First-principles data

At the rSCAN level, cubic LiAlF₄ (No. 215) shows an atomic volume of 11.4 Å^3/atom.

According to DFT (PBEsol), NaCl-type ScAs has an atomic volume of 19.8 Å^3/atom. In the lab, it shows a volume of 20.39 Å³/atom (diffraction).

At the revPBE level, galena (PbS) shows an atomic volume of 27.7 Å^3/atom. Experimentally, it has a volume of 25.86 Å³/atom (120 K, diffraction).

According to PET-OMat-S (machine-learned potential), monoclinic ZrGeSi (No. 15) has an atomic volume of 17.6 Å^3/atom.

At the DFT (PBEsol) level, orthorhombic ZnSiO₃ (No. 44) (-2.4% biaxial strain in the (100) plane) shows an atomic volume of 8.5 Å^3/atom. In experiments on unstrained ZnSiO3 (C2/c), the volume is 11.05 Å³/atom (diffraction).

According to DFT (PBE), Pb2Sb2O7 (Fd-3m) has an atomic volume of 14.5 Å^3/atom. Measurements on it find a volume of 12.78 Å³/atom (diffraction).

According to DFT (PBEsol), rhombohedral Au₂O₃Cl (No. 166) has an atomic volume of 16.1 Å^3/atom.

According to DFT (PBE), tetragonal ordered Hf₀.₂₅Zr₀.₅Ti₀.₂₅O₂ (No. 82) (+1% biaxial strain in the (110) plane) has an atomic volume of 11.3 Å^3/atom.

According to Stillinger-Weber (force field), trigonal ordered Hg₀.₅Zn₀.₅S (No. 156) has an atomic volume of 22.3 Å^3/atom.

According to vdW-DF-cx, orthorhombic TaVS₅ (No. 38) has an atomic volume of 23.1 Å^3/atom.

According to SevenNet-0 (machine-learned potential), hexagonal ordered W₀.₈Mo₀.₂N (No. 187) (+2% biaxial strain in the (0001) plane) has an atomic volume of 10.7 Å^3/atom.

According to CHGNet 0.3.0 (machine-learned potential), double perovskite Ba₂MgWO₆ (No. 225) (+0.8% biaxial strain in the (001) plane) has an atomic volume of 14.0 Å^3/atom. Measurements on unstrained Ba2MgWO6 (Fm-3m) find a volume of 13.32 Å³/atom (diffraction).